DFT results

Task: estimate the r²SCAN result for HfBaN2 [P4/nmm, #129].
Answer: shear modulus (Hill average) 45.30 GPa, Young's modulus (Hill average) 120.0 GPa, elastic constant C11 177.6 GPa, elastic constant C12 127.8 GPa and elastic constant C13 76.13 GPa

Task: estimate the GGA-PBEsol result for SbTe5 [P2/m] (+3% biaxial strain in the (001) plane).
Answer: density of states within about 0.2 eV of the Fermi level 0.511 states/eV per atom, energy relative to the unstrained cell 6.310 meV/atom and mean in-plane stress, positive in tension 1.076 GPa

Task: estimate the PET-MAD-S 1.6 (machine-learned potential) result for Al7AgCa2 [P-4m2, #115].
Answer: shear modulus (Hill average) 30.16 GPa, Young's modulus (Hill average) 77.62 GPa, elastic constant C11 93.03 GPa, elastic constant C12 34.03 GPa, elastic constant C13 45.35 GPa and elastic constant C33 117.0 GPa

Q: What does LDA give for GaIn2Co6Sc3 [C2/m, #12] (remark: doubtful: it includes the strain energy of another functional's geometry)?
A: The formation energy is -0.29 eV/atom.

Q: What does WC give for GaCuNi2 [P4/mmm, #123] (sheared by +4.5% between the [110] and [001] axes) (remark: doubtful)?
A: The mean Fermi velocity is 3.823 10⁵ m/s.

Q: What does GGA-PBEsol give for AlInMg6 [P4/mmm, #123] (remark: without LO-TO splitting)?
A: The highest zone-center phonon frequency is 256 cm-1.

Task: estimate the GGA-PBEsol result for InAuTi [F-43m, #216].
Answer: mean electron effective mass 0.54 m_e

Q: What does r²SCAN0 give for manganese(II) oxide [Cmc2_1, #36]?
A: The largest spin moment on one atom is 4.269 μB.
Experiment gives MnO (Fm-3m) an ordered moment of 5 μB (for Mn, neutron diffraction).

Task: estimate the optB86b-vdW result for ZnAt2 [P4_2/nmc, #137].
Answer: lowest optical phonon at the zone centre (negative if imaginary) 17.20 cm⁻¹

Q: What does HSE give for CdAg2SiSe3Te [Cm, #8] ((100)-plane biaxial strain: +3%, cell clamped out of plane)?
A: The lowest optical phonon at the zone centre (negative if imaginary) is 32.58 cm⁻¹.

Q: What does r²SCAN give for MoBr3 [R-3c] (remark: not the ground state; doubtful: two programs disagree under PBEsol)?
A: The formation energy is -0.81 eV/atom.
Experimentally, MoBr3 (phase not stated) has a formation enthalpy of -284 kJ/mol (298 K).

Q: What does MACE-MPA-0 (machine-learned potential) give for Nb4Ta [R-3m, #166] (remark: doubtful: it relaxed to a cell whose proportions differ from the given one's by over 8%)?
A: The elastic constant C44 is 43.55 GPa, the Poisson's ratio (Hill average) is 0.421, the longitudinal speed of sound in a polycrystal is 4.578 km/s, the transverse speed of sound in a polycrystal is 1.687 km/s and the elastic Debye temperature is 216.4 K.
When Nb0.8Ta0.2 (alloy, Im-3m) is measured, the Debye temperature is 257 K (calorimetric, low-temperature specific heat).

Task: estimate the HSE result for PdSr [Cmcm, #63].
Answer: density of states within about 0.2 eV of the Fermi level 0.247 states/eV per atom and mean Fermi velocity 4.444 10⁵ m/s

Q: What does WC give for AgK2Cs3Sb2 [R-3m, #166]?
A: The computed band gap is 0.98 eV.

Task: estimate the HSE result for HgCdSSe [P3m1, #156].
Answer: computed band gap 0.50 eV

Task: estimate the rev-vdW-DF2 result for barium metaniobate [C2/m, #12] (remark: doubtful: it includes the strain energy of another functional's geometry).
Answer: formation energy -2.91 eV/atom

Q: What does GGA-PBEsol give for CrRbS2 [R3m, #160] (-2% biaxial strain parallel to (10-10))?
A: The lowest optical phonon at the zone centre (negative if imaginary) is 92.72 cm⁻¹.

Task: estimate the HSE result for InB3As2Sb2 [R3m, #160].
Answer: formation energy 0.24 eV/atom

Q: What does r²SCAN+rVV10 give for Pt2Hf3SSe9 [P3m1, #156] (uniaxial strain ∥ [1-100]: -1%)?
A: The lowest optical phonon at the zone centre (negative if imaginary) is 12.46 cm⁻¹.

Task: estimate the HSE result for cubic tin telluride (uniaxial strain ∥ [110]: +1%).
Answer: volume 32.9 Å³/atom
Experiment gives unstrained SnTe (Fm-3m) a volume of 31.45 Å³/atom (diffraction).

Task: estimate the HSE result for AlGaAsSb [Pmm2, #25] (3 GPa).
Answer: computed band gap 0.92 eV

Q: What does HSE12s give for orthorhombic NiGe [Pnma] (-3% biaxial strain in the (001) plane)?
A: The density of states within about 0.2 eV of the Fermi level is 0.225 states/eV per atom and the mean in-plane stress, positive in tension is -8.486 GPa.

Task: estimate the r²SCAN result for InPdPt [C2/m, #12] (remark: without LO-TO splitting).
Answer: highest zone-center phonon frequency 185 cm-1

Task: estimate the HSE result for AlPdMg4 [I422, #97].
Answer: bulk modulus 59 GPa

Task: estimate the HSE result for Sn2MnTiO8 [Immm, #71].
Answer: computed band gap 1.72 eV

Task: estimate the LDA result for Al3RuCo2 [P4/mmm, #123].
Answer: density of states within about 0.2 eV of the Fermi level 0.457 states/eV per atom

Q: What does LDA give for stannite copper cadmium tin selenide?
A: The volume is 23.2 Å³/atom.
In experiments on it, the volume is 24.26 Å³/atom (diffraction).

Q: What does HSE give for Ag2BaGeSSe3 [P1, #1] (remark: without LO-TO splitting)?
A: The highest zone-center phonon frequency is 380 cm-1.

Q: What does PBEsol+U give for AlB2-type CaSi2 [P6/mmm] (remark: without LO-TO splitting)?
A: The highest zone-center phonon frequency is 431 cm-1.
When CaSi2 (layered Zintl phase, R-3m) is measured, the highest zone-centre phonon is 415 cm⁻¹ (powder, Raman spectroscopy).

Task: estimate the M08-SO result for LaHTeSe [Pm, #6].
Answer: computed smallest direct gap 4.184 eV

Task: estimate the G0W0+BSE result for Nb2Ca3O8 [R-3m, #166].
Answer: binding energy of the lowest direct exciton 0.806 eV, energy of the lowest bright exciton 5.536 eV and refractive index at 589 nm with excitons 1.952

Q: What does GGA-PBEsol give for Cd2MgS2Se [I-4m2, #119]?
A: The shear modulus (Hill average) is 16.89 GPa, the Young's modulus (Hill average) is 46.12 GPa, the elastic constant C11 is 86.79 GPa, the elastic constant C12 is 36.73 GPa and the elastic constant C13 is 50.70 GPa.